DFT results

tetragonal Ra4NpN5 (I4)
functional: r2SCAN
volume: 21.9 Å^3/atom

Sc2Ir3Si (R-3m)
functional: r2SCAN
volume: 15.9 Å^3/atom

cubic IrBi3 (Im-3)
functional: r²SCAN+rVV10
volume: 28.4 Å^3/atom

cubic La3SnO (Pm-3m)
functional: r²SCAN+rVV10
volume: 25.5 Å^3/atom

tetragonal La2Co2O7 (I-4)
functional: r²SCAN+U
volume: 12.8 Å^3/atom

monoclinic PdAl2Cl8 (P21/c)
functional: r²SCAN+rVV10
volume: 26.7 Å^3/atom
experiment: volume 28.45 Å³/atom (diffraction)

triclinic Ba2InF8 (P-1)
functional: r2SCAN
volume: 15.9 Å^3/atom

orthorhombic Cr5B6 (Cmmm)
functional: r2SCAN
volume: 8.1 Å^3/atom

monoclinic SrZn2F6 (C2/m)
functional: r2SCAN
volume: 14.6 Å^3/atom

trigonal Sc3Au2In (P-3m1)
functional: r2SCAN
volume: 20.2 Å^3/atom

tetragonal U2Ni3CuSi4 (P-4m2)
functional: r2SCAN
volume: 15.1 Å^3/atom

hexagonal HfTi6Sn6 (P6/mmm)
functional: r2SCAN
volume: 20.3 Å^3/atom

monoclinic Mn2P2S7 (C2)
functional: r2SCAN
volume: 22.8 Å^3/atom

hexagonal ordered Ta0.5Nb0.5Te2 (P-6m2)
functional: r²SCAN+rVV10
volume: 27.8 Å^3/atom

orthorhombic ordered Hg0.5Zn0.5Te (Pmc21)
functional: r²SCAN+rVV10
volume: 31.2 Å^3/atom

monoclinic SrPt2SnSb (P21/m)
functional: r2SCAN
volume: 23.4 Å^3/atom

CsAc2F7 (Cmmm)
functional: r2SCAN
volume: 23.3 Å^3/atom

rhombohedral HfCu8Au3 (R3m)
functional: r2SCAN
volume: 13.6 Å^3/atom

tetragonal RaMnI4 (I41/amd)
functional: r²SCAN+U+rVV10
volume: 49.5 Å^3/atom

tetragonal Sc2TeO6 (P42/mnm)
functional: r2SCAN
volume: 11.8 Å^3/atom

Rb4LaAc3S8 (R-3m)
functional: r²SCAN+rVV10
volume: 32.0 Å^3/atom

KLiIn2Br8 (I-4m2)
functional: r²SCAN+rVV10
volume: 36.2 Å^3/atom

DyAg2In (Fm-3m)
functional: r2SCAN
volume: 20.8 Å^3/atom
experiment: volume 20.27 Å³/atom (diffraction)

orthorhombic HfCrCo (Amm2)
functional: r2SCAN
volume: 14.6 Å^3/atom

monoclinic Ba6PtAs2N (P21/c)
functional: r²SCAN+rVV10
volume: 34.2 Å^3/atom

Ti3VGa2 (P-3m1)
functional: r2SCAN
volume: 15.5 Å^3/atom

orthorhombic CsK2BS3 (Pmmn)
functional: r²SCAN+rVV10
volume: 30.5 Å^3/atom

tetragonal ScPd6Au2 (P42/mnm)
functional: r2SCAN
volume: 15.8 Å^3/atom

monoclinic C12H8N6O2S (C2/c)
functional: r²SCAN+rVV10
volume: 10.2 Å^3/atom

hexagonal RbCdSb (P63/mmc)
functional: r²SCAN+rVV10
volume: 36.3 Å^3/atom

monoclinic BiNiIn2S6 (P21/m)
functional: r²SCAN+rVV10
volume: 23.9 Å^3/atom

cubic Ba8CaB6N12 (Pm-3m)
functional: r2SCAN
volume: 18.4 Å^3/atom